{"formula": "L10 CoPt", "sg": "P4/mmm", "case": "-2.25% biaxial strain in the (001) plane", "xc": "WC", "magnetic moment per atom [μB per atom]": 1.07, "measured": "unstrained CoPt (P4/mmm): net moment 1.2 μB/atom"}
{"formula": "Fe4 Hg1 Ta1", "sg": "F-43m", "case": "using the TaFe4Zn cell parameters", "xc": "AM05", "magnetic moment per atom [μB per atom]": 1.02}
{"formula": "NbMoGa6", "sg": "P4/mmm", "xc": "DFT (LDA)", "magnetic moment per atom [μB per atom]": 0.03}
{"formula": "Ba1 Mn1 O6 Sr1 V1", "sg": "F-43m", "xc": "AM05+SOC", "magnetic moment per atom [μB per atom]": 0.21}
{"formula": "Mo2 S4 V1", "sg": "C2/m", "xc": "DFT (r2SCAN)", "magnetic moment per atom [μB per atom]": 0.37}
{"formula": "vanadium(III) chloride", "sg": "C2/c", "case": "2 GPa", "xc": "r²SCAN+D3(BJ)", "magnetic moment per atom [μB per atom]": 0.50}
{"formula": "Sc2FeVO6", "sg": "R3", "case": "-2.4% biaxial strain in the (0001) plane, other dimensions held", "xc": "DFT (r2SCAN)", "remark": "doubtful: the run may have ended in a false, metastable or unconverged electronic or spin state", "magnetic moment per atom [μB per atom]": 0.63}
{"formula": "Fe1 I4", "sg": "I-42m", "xc": "DFT (LDA)", "magnetic moment per atom [μB per atom]": 0.80}
{"formula": "cubic Laves phase UIr2", "xc": "optPBE-vdW", "magnetic moment per atom [μB per atom]": 0.48}
{"formula": "cubic perovskite lanthanum ferrite", "xc": "hybrid DFT (HSE06)", "magnetic moment per atom [μB per atom]": 1.00, "measured": "LaFeO3 (orthorhombic perovskite, Pnma): saturation moment per atom 0.0088 μB (single crystal, in a saturating field, weak ferromagnetic moment of canted antiferromagnet)"}
{"formula": "Cd1 Cr1 O10 Si4", "sg": "P4/ncc", "xc": "LDA+U", "magnetic moment per atom [μB per atom]": 0.25}
{"formula": "Ni1 Pt2 Sc1", "sg": "I4/mmm", "xc": "PBEsol+SOC", "magnetic moment per atom [μB per atom]": 0.12}
{"formula": "Ni2 Pt1", "sg": "P-3m1", "xc": "DFT (LDA)", "magnetic moment per atom [μB per atom]": 0.51}
{"formula": "Cr1 O3 Si1", "sg": "Pmma", "xc": "DFT (r2SCAN)", "remark": "not the ground state", "magnetic moment per atom [μB per atom]": 0.80}
{"formula": "Fe2Pd3Pt2Ni", "sg": "Amm2", "case": "-4.5% uniaxial strain along [010], other dimensions held", "xc": "DFT (PBEsol)", "magnetic moment per atom [μB per atom]": 0.94}
{"formula": "V2Pd3Pt3", "sg": "Pmmm", "case": "on the lattice of Nb2Pd3Pt3", "xc": "DFT (r2SCAN)", "magnetic moment per atom [μB per atom]": 0.30}
{"formula": "Al1 Ti1 V1", "sg": "I4mm", "xc": "TM", "magnetic moment per atom [μB per atom]": 0.36}
{"formula": "Cr1 Rb3 Te4", "sg": "I-43m", "xc": "SOGGA", "magnetic moment per atom [μB per atom]": 0.12}
{"formula": "Mn1 Rh2 Ti1", "sg": "P4/mmm", "xc": "DFT (PBEsol)", "remark": "not the ground state", "magnetic moment per atom [μB per atom]": 1.02}
{"formula": "Co1 Cu1 Rh1 W1", "sg": "F-43m", "xc": "DFT (PBEsol)", "magnetic moment per atom [μB per atom]": 0.14}
{"formula": "Fe1 Ni4 Zn3", "sg": "P4/mmm", "case": "under biaxial strain of +2% in the (001) plane", "xc": "PBEsol+SOC", "magnetic moment per atom [μB per atom]": 0.43}
{"formula": "At2 Mn1", "sg": "C2/m", "xc": "r²SCAN+D3(BJ)", "magnetic moment per atom [μB per atom]": 0.00}
{"formula": "Nb2Fe3Co", "sg": "P63/mmc", "xc": "DFT (PBEsol)", "magnetic moment per atom [μB per atom]": 0.37}
{"formula": "Mg1 Mn4 Se2 Te3", "sg": "I-4m2", "xc": "hybrid DFT (HSE06)", "magnetic moment per atom [μB per atom]": 2.00}